DFT results

| crystal | space group | system | experimental value | functional | remark | result |
|---|---|---|---|---|---|---|
| C14 ScMn$_2$ | P6$_3$/mmc | - | - | vdW-DF2 | in its own antiferromagnetic order | net magnetization 0.00 μB per atom |
| Heusler Pd$_2$ZrAl | Fm$\bar{3}$m | - | - | PET-MAD (a learned potential that was trained on r²SCAN), at its own relaxed structure and not DFT's | - | enthalpy of formation -0.84 eV atom⁻¹ |
| HfAg | P4/nmm | - | - | BEEF-vdW | - | enthalpy of formation -0.08 eV atom⁻¹ |
| K2Sn2S5 | C2/c | - | - | HSE06+D3 | - | V/N 25.1 Å³/atom |
| diamond-cubic germanium | - | - | - | revTPSS | - | theoretical band-gap energy 0.11 eV |
| layered perovskite SRO214 | - | - | - | rev-vdW-DF2 | - | bulk modulus B$_0$ 147 GPa |
| diaspore (AlO(OH)) | Pnma | - | a = 9.421, b = 2.845, c = 4.401 Å (diffraction, on the paper's own axes) | PBE0 | - | cell length a 9.406 angstrom; b 2.839 angstrom; unit-cell edge length c 4.403 angstrom |
| α-gallium monotelluride | - | geometry: r2SCAN-rVV10 | band gap = 1.66 eV (298 K) | hybrid DFT (HSE06) | - | theoretical minimum direct band gap 1.70 eV |
| tungsten tetrachloride oxide | I4 | - | - | DFT (PBEsol) | - | theoretical band-gap energy 1.90 eV |
| Ti$_2$GeC MAX phase | - | - | - | DFT (PBE) | - | enthalpy of formation -0.82 eV atom⁻¹ |
| alpha-lithium iridate | - | - | ordered moment = 0.4 μB (for Ir, 5.9 K, neutron powder diffraction) | hybrid DFT (HSE06) | - | spin moment at the Ir site 0.53 Bohr magnetons |
| Mn4 Nb2 O9 | P$\bar{3}$c1 | - | static permittivity = 16 (ordered corundum-type, ceramic, at microwave frequencies) | r²SCAN+U, with HSE06's ε∞ | - | total (electronic + ionic) dielectric constant 17.9 |
| wurtzite cadmium(II) sulfide | P6$_3$mc | - | zone-centre LO phonon = 304 cm⁻¹ (wurtzite, A1) | PBEsol, harmonic, on the crystal relaxed again in that | - | highest Γ-point phonon frequency including LO-TO splitting 295 cm^-1 |
| zinc-blende ZnS | F$\bar{4}$3m | - | zone-centre TO phonon = 274 cm⁻¹ (cubic, 300 K) | OFR2 | - | long-wavelength transverse optical (TO) phonon frequency 279 cm^-1 |
| foordite (tin niobate) | - | - | SnNb2O6 (C2/c): a = 17.12 Å (film, 20 nm, X-ray diffraction, on the paper's own axes) | B3LYP | - | cell length a 17.361 angstrom; b 4.923 angstrom; unit-cell edge length c 5.678 angstrom; lattice parameter β 92.09 degrees |
| tetragonal LaOCl | P4/nmm | - | volume = 19.47 Å³/atom (293 K, diffraction) | DFT (PBEsol) | - | V/N 18.9 Å³/atom |
| LiNb3O8 | P21/c | - | - | RPBE | - | enthalpy of formation -2.48 eV atom⁻¹ |
| BaCrO4 | Pnma | - | formation enthalpy = -342.2 kcal/mol (298 K) | r²SCAN+D4 | - | enthalpy of formation -2.62 eV atom⁻¹ |
| dysprosium ferrite orthoferrite | - | - | - | r²SCANh | 4f moments left out | spin moment at the Fe site 3.93 Bohr magnetons |
| CdCl2 | R-3m | - | - | PBEsol, harmonic, on the crystal relaxed again in that | relaxed again to a c axis 7% longer than its ground state's; without LO-TO splitting | highest Γ-point phonon frequency 217 cm^-1 |
| Fe$_3$Al$_2$Si$_3$O$_{12}$ garnet | - | - | - | HSE06+D3 | D3 may have made this false | net magnetization 0.20 μB per atom |
| osbornite (titanium(III) nitride) | - | - | - | r²SCAN+D4 | - | long-wavelength transverse optical (TO) phonon frequency 530 cm^-1 |
| orthorhombic perovskite calcium zirconium trioxide | - | - | Young's modulus = 180 GPa (ceramic) | r²SCAN+D4 | - | isotropic shear modulus 94.5 GPa; effective isotropic Young modulus Y 238 GPa; isotropic Poisson's ratio 0.260; elastic stiffness c11 315 GPa; elastic stiffness c12 91.9 GPa; elastic stiffness c13 120 GPa |
| D024 TiPd3 | P63/mmc | - | TiPd3 (Pm-3m): volume = 13.94 Å³/atom (diffraction) | DFT (PBE) | - | V/N 15.1 Å³/atom |